When cubic spinel Cd2GeO4 is calculated with r2SCAN+U, the atomic volume is 12.5 A^3/atom. Measurements on Cd2GeO4 (Pnma) find a volume of 13.54 Å³/atom (diffraction).
When Sn2Hf5Te4S8 [#12] is calculated with r2SCAN+rVV10, the atomic volume is 27.6 A^3/atom.
When Sr2LaAsO6 [Fm-3m] is calculated with r2SCANh, the atomic volume is 14.1 A^3/atom.
We ran PBE on LiBaPO4 [Cc] and found that its atomic volume is 14.4 A^3/atom.
We ran r2SCAN+rVV10 on AgYTe2 [#166] and found that its atomic volume is 28.8 A^3/atom.
We ran PBE on Th7B2C3 [Pm] and found that its atomic volume is 21.7 A^3/atom.
When Li5SrBeN3 [C2/m] is calculated with r²SCAN, the atomic volume is 10.8 A^3/atom.
When rock-salt NpAs is calculated with PBE, the atomic volume is 24.8 A^3/atom. Experiment gives NpAs (Fm-3m) a volume of 24.67 Å³/atom (diffraction).
We ran r²SCAN on BeTe [#216] and found that its atomic volume is 22.6 A^3/atom.
When RbOH [#36] is calculated with r2SCAN+D3, the atomic volume is 15.3 A^3/atom.
When Fe2CeB2C [#139] is calculated with r²SCAN, the atomic volume is 11.6 A^3/atom.
When wurtzite LiF is calculated with r²SCAN, the atomic volume is 9.8 A^3/atom. Experiment gives LiF (Fm-3m) a volume of 8.17 Å³/atom (diffraction).
When CrFeCs2S4 [#5] is calculated with r2SCAN+rVV10, the atomic volume is 28.9 A^3/atom.
We ran r²SCAN on Cr2CsF6 [#74] and found that its atomic volume is 15.9 A^3/atom.
When Pb2La [#141] is calculated with r²SCAN, the atomic volume is 31.1 A^3/atom.
When FeSrO3 [#166] is calculated with r2SCAN+U, the atomic volume is 12.0 A^3/atom.
We ran r2SCAN+D4 on C3O3N3Cl3 [#1] and found that its atomic volume is 16.1 A^3/atom.
We ran r²SCAN on Nb2TiHfGe [#119] and found that its atomic volume is 17.9 A^3/atom.
We ran LDA on Zn2AcGeSi [#107] and found that its atomic volume is 19.2 A^3/atom.
We ran r²SCAN on Cs2CeP2O8 [#164] and found that its atomic volume is 20.4 A^3/atom.
When SnLa2Te3 [#115] is calculated with r²SCAN, the atomic volume is 32.2 A^3/atom.
We ran PBE on InNaTe2 [#122] and found that its atomic volume is 39.7 A^3/atom. When InNaTe2 (I4/mcm) is measured, the volume is 31.53 Å³/atom (diffraction).
When Cr(SO4)F [C2/c] is calculated with r2SCAN+U, the atomic volume is 11.4 A^3/atom.
When Al2Be2O5 [#20] is calculated with r²SCAN, the atomic volume is 8.0 A^3/atom.